Ti3S5Se in Cm, monoclinic, using the Ge3S5Se cell parameters
functional: r2SCAN+rVV10
lowest Γ-point phonon frequency excluding acoustic modes (imaginary reported as negative): 73.00 cm⁻¹

Y6InBiCO in F-43m, cubic
functional: HSE06
calculated E_gap: 0.00 eV

ordered In0.5Al0.5Sb in P-4m2, tetragonal, (001) biaxial strain, ε = +0.8%
functional: PET-MAD-S 1.6+D3(BJ) (machine-learned potential)
volume: 31.8 Å^3/atom

MoTaC2 in P63/mmc, hexagonal
functional: HSE06
calculated E_gap: 0.00 eV

NiSbO2 in C2221, orthorhombic, +1% uniaxial deformation along [100]
functional: PBEsol+DMFT
largest screened d-shell local moment in the paramagnetic phase: 0.920 μB
max. instantaneous d moment: 1.047 μB

LiBa2AgP2 in P-6m2, hexagonal
functional: HSE06
volume: 25.8 Å^3/atom

Y2VIr3 in R-3m, rhombohedral
functional: PBEsol
lowest Γ-point phonon frequency excluding acoustic modes (imaginary reported as negative): 82.15 cm⁻¹

HfPb2GeO8 in Cmm2, orthorhombic
functional: r2SCAN
remark: without LO-TO splitting
highest phonon wavenumber at q = 0 (without LO–TO splitting): 754 cm⁻¹

TaNb2N3 in P4/mmm, tetragonal
functional: MACE-MPA-0 (machine-learned potential)
remark: without LO-TO splitting
highest phonon wavenumber at q = 0 (without LO–TO splitting): 436 cm⁻¹

Ba3PCl3 in Pm-3m
functional: r2SCAN
remark: without LO-TO splitting
highest phonon wavenumber at q = 0 (without LO–TO splitting): 171 cm⁻¹

HfAuAl in P-62m
functional: PBEsol
volume: 18.0 Å^3/atom

Ag3As11 in Cm, monoclinic
functional: PET-OMat-S (machine-learned potential)
lowest Γ-point phonon frequency excluding acoustic modes (imaginary reported as negative): 36.95 cm⁻¹

KAgCdSeS in P-1
functional: PBEsol+D3(BJ)
remark: doubtful: it relaxed to a cell whose proportions differ from the given one's by over 8%
volume: 24.3 Å^3/atom

tetradymite (Bi2Te2S) in R-3m, +3.6% shear strain between [11-20] and [0001]
functional: r2SCAN+rVV10
calculated E_gap: 0.56 eV
observed: unstrained Bi2Te2S (R-3m): band gap = 0.22 eV (polycrystal, from the Seebeck coefficient against temperature)

FrInTe2 in P63/mmc, hexagonal
functional: HSE06
calculated min. direct gap: 1.234 eV
mh* (harmonic average over directions): 0.583 m0

WPtCu in P4/nmm, tetragonal
functional: GAM
volume: 14.6 Å^3/atom